DFT-LDA gives K<sub>3</sub>GdF<sub>6</sub> (P2<sub>1</sub>/c) an enthalpy of formation of -3.48 eV per atom. Experiment gives SrH2 (Pnma) a formation enthalpy of -180 kJ/mol (at 298 K). DFT-LDA gives orthorhombic SrH<sub>2</sub> an enthalpy of formation of -0.71 eV per atom. In the lab, FeWO4 (P2/c) shows a formation enthalpy of -1155 kJ/mol (298 K). HSE gives ferberite (FeWO<sub>4</sub>) (P2/c) an enthalpy of formation of -2.01 eV per atom. rev-vdW-DF2 gives LiEuPSe4 (Ama2) an enthalpy of formation of -0.90 eV per atom. r2SCAN+rVV10, corrected for spin-orbit coupling gives W<sub>5</sub>B<sub>21</sub> (P6<sub>3</sub>/m) an enthalpy of formation of -0.21 eV per atom. DFT-LDA gives Ba5(BO3)3F (Pnma) an enthalpy of formation of -3.20 eV per atom. r2SCAN, corrected for spin-orbit coupling predicts that cubic Laves phase HfZn<sub>2</sub> has an enthalpy of formation of -0.29 eV per atom. Experiment gives SrTiO3 (Pm-3m) a formation enthalpy of -400.9 kcal/mol (298 K). revPBE predicts that cubic SrTiO<sub>3</sub> (Pm-3m) has an enthalpy of formation of -2.96 eV per atom.